We ran r2SCAN-L on antiperovskite Sc3InN (under 4.5 GPa pressure) and found that its volume is 17 Å³ per atom. Experiment gives Sc3InN (Pm-3m) at ambient pressure a volume of 17.60 Å³/atom (diffraction).